rhombohedral YFe3IrAs12 [R-3] was studied in r2SCAN meta-GGA, where its electronic permittivity by r2SCAN equals 24.33.
Within r2SCAN meta-GGA, monoclinic NaCaMgAlS4 [Pc] is found to have an electronic permittivity by r2SCAN of 3.71.
trigonal Al7BN8 [P3m1] was studied in r2SCAN meta-GGA, where its electronic permittivity by r2SCAN equals 4.33.
monoclinic Zn2GeSiN4 [P2_1] was studied in r2SCAN meta-GGA, where its electronic permittivity by r2SCAN equals 5.11.
RbCuTeS3 [P213] was studied in r2SCAN meta-GGA, where its electronic permittivity by r2SCAN equals 4.99.
Within r2SCAN meta-GGA, tetragonal ZnAl2SnN4 [I-42m] is found to have an electronic permittivity by r2SCAN of 5.33.
CsXeF5 [Pnma] was studied in r2SCAN meta-GGA, where its electronic permittivity by r2SCAN equals 2.58.
rhombohedral SrPbHg6Ti8O24 [R-3] was studied in r2SCAN meta-GGA, where its electronic permittivity by r2SCAN equals 6.85.
trigonal Zn2InAsSe2 [P3m1] was studied in r2SCAN meta-GGA, where its electronic permittivity by r2SCAN equals 8.06.
Within r2SCAN meta-GGA, tetragonal Ag2AlBSe4 [I-4] is found to have an electronic permittivity by r2SCAN of 7.02.
rhombohedral Li2PbTeO6 [R3] was studied in r2SCAN meta-GGA, where its electronic permittivity by r2SCAN equals 4.76.
Within r2SCAN meta-GGA, Na6BeO4 [P63mc] is found to have an electronic permittivity by r2SCAN of 2.83.
Tl5VO5 [I-4] was studied in r2SCAN meta-GGA, where its electronic permittivity by r2SCAN equals 6.02.
Within r2SCAN meta-GGA, orthorhombic Rb2TeS2 [Cmc2_1] is found to have an electronic permittivity by r2SCAN of 5.04.
tetragonal Cd2(BF4)As [I-42d] was studied in r2SCAN meta-GGA, where its electronic permittivity by r2SCAN equals 3.61.
t-aluminum trifluoride was studied in r2SCAN meta-GGA, where its electronic permittivity by r2SCAN equals 1.85.
cubic lithia (Li2O) [Fm-3m] was studied in r2SCAN meta-GGA, where its electronic permittivity by r2SCAN equals 2.74. Experiment gives it an electronic permittivity of 2.68 (infrared reflectivity).
Within r2SCAN meta-GGA, LaMg2TaN4 [I-42m] is found to have an electronic permittivity by r2SCAN of 6.12.
3R-WS2 [R3m] was studied in r2SCAN meta-GGA, where its electronic permittivity by r2SCAN equals 10.61. When it is measured, the electronic permittivity is 6.8 (3R, along c, from reflectance at 0.83 um, at liquid-nitrogen temperature).
Within r2SCAN meta-GGA, ferroelectric LN [R3c] is found to have an electronic permittivity by r2SCAN of 4.89. In experiments on it, the electronic permittivity is 4.5 (single crystal, at 1060 nm, square of refractive index at 1.06 um).
orthorhombic Ag2S3 [Fdd2] was studied in r2SCAN meta-GGA, where its electronic permittivity by r2SCAN equals 7.10.
Within r2SCAN meta-GGA, monoclinic lithium metavanadate (LiVO3) [P2_1/c] is found to have an electronic permittivity by r2SCAN of 3.63.
Within r2SCAN meta-GGA, TiRuTe [F-43m] is found to have an electronic permittivity by r2SCAN of 17.11.
Within r2SCAN meta-GGA, trigonal CsSbP2S6 [P3] is found to have an electronic permittivity by r2SCAN of 4.90.
Within r2SCAN meta-GGA, monoclinic Tl2GeS4 [P2_1/c] is found to have an electronic permittivity by r2SCAN of 6.34.
orthorhombic ordered Ge0.5Si0.5C [Pmc2_1] was studied in r2SCAN meta-GGA, where its electronic permittivity by r2SCAN equals 7.11.
monoclinic MgCd2Te3 [Cc] was studied in r2SCAN meta-GGA, where its electronic permittivity by r2SCAN equals 6.44.
cristobalite-type BAsO4 [I-4] was studied in r2SCAN meta-GGA, where its electronic permittivity by r2SCAN equals 2.85.
Within r2SCAN meta-GGA, Ga4Si2As2TeSe3 [P3m1] is found to have an electronic permittivity by r2SCAN of 8.38.
Within r2SCAN meta-GGA, orthorhombic HgZnBe2Te4 [Pmm2] is found to have an electronic permittivity by r2SCAN of 8.36.
rhombohedral GaAlSe3 [R3m] was studied in r2SCAN meta-GGA, where its electronic permittivity by r2SCAN equals 6.84.
Within r2SCAN meta-GGA, monoclinic Ba(BrO3)2·H2O [Cc] is found to have an electronic permittivity by r2SCAN of 2.92.